Q: What does AM05 give for Ti₂LaKO₆ [P4/mmm, #123] ((001) in-plane biaxial strain of -2.4%, no out-of-plane cell relaxation) (remark: doubtful)?
A: The effective mass of electrons is 0.57 m₀.

Q: What does r2SCAN give for In₂PSb [P4/mmm, #123]?
A: The a-axis lattice constant is 4.127 angstrom, the lattice parameter c is 5.814 angstrom, the D_calc is 6.413 g cm⁻³ and the ⟨dNN⟩ is 2.907 angstrom.

Task: estimate the HSE06 result for delafossite CuRhO2 [R-3m] (+1.6% uniaxial strain along [1-100]).
Answer: calculated band gap 2.20 eV
As measured, unstrained CuRhO2 (3-layer polytype, R-3m) has a band gap of 1.9 eV (powder, absorption edge in diffuse reflectance).

Task: estimate the MACE-MPA-0 (machine-learned potential) result for GaIn₂Sb₃ [P3m1, #156].
Answer: bulk modulus 43 GPa

Q: What does PBEsol give for GeTiO₄ [P312, #149] ((0001) in-plane biaxial strain of +1%)?
A: The calculated minimum direct band gap is 4.083 eV.

Q: What does WC give for Ni2CuSn [Fm-3m] (-1.2% uniaxial strain along [111])?
A: The DOS within ~0.2 eV of EF is 0.564 states/eV per atom and the mean magnitude of the group velocity on the Fermi surface is 6.026 10⁵ m/s.

Q: What does LDA give for half-Heusler titanium cobalt antimonide?
A: The calculated minimum direct band gap is 1.849 eV.

Q: What does PET-OMat-S (machine-learned potential) give for Ni₂FeMn [Imm2, #44]?
A: The cell volume per atom is 11.0 Å3/atom.

Task: estimate the PBEsol result for Ge₂Bi₂SeTe₄ [Cm, #8] ((001) in-plane biaxial strain of +1%) (remark: doubtful: the gap is so narrow that the bands may be inverted).
Answer: hole effective mass (harmonic mean over directions) 0.112 m₀

Task: estimate the r2SCAN result for chalcopyrite silver gallium telluride.
Answer: cell volume per atom 30.7 Å3/atom
In the lab, it shows a volume of 29.51 Å³/atom (diffraction).

Task: estimate the GFN1-xTB (tight binding) result for Ga₃PAs₂ [P3m1, #156] ((0001) in-plane biaxial strain of +0.5%) (remark: without LO-TO splitting).
Answer: highest optical phonon frequency at Γ 311 1/cm

Q: What does HSE06@PBE give for 2H-tin disulfide ((0001) in-plane biaxial strain of -0.8%)?
A: The calculated band gap is 2.13 eV.
Measurements on unstrained SnS2 (2H, P-3m1) find a band gap of 2.2 eV (indirect).

Task: estimate the PBEsol result for GaSc₅N₆ [P-6m2, #187].
Answer: S-wave velocity of the polycrystalline material 4.122 km/s and elastic-constant Debye temperature TD 586.8 K

Task: estimate the PBE result for AlFe₂Cr [Fm-3m, #225].
Answer: DOS within ~0.2 eV of EF 0.931 states/eV per atom, mean magnitude of the group velocity on the Fermi surface 1.267 10⁵ m/s, spin polarisation in the vicinity of the Fermi level 87.93 % and highest spin moment of any atom 0.989 μB

Q: What does PBEsol give for CSi3 [P3m1]?
A: The lowest zone-center optical phonon frequency (negative if imaginary) is 130.7 1/cm.

Task: estimate the PBE result for MnPbS₃ [P6₃mc, #186].
Answer: D_calc 5.558 g cm⁻³, ⟨dNN⟩ 2.423 angstrom, a-axis lattice constant 6.572 angstrom, lattice parameter c 5.723 angstrom and ⟨dNN⟩ (Pb site, 12-fold coordination) 3.391 angstrom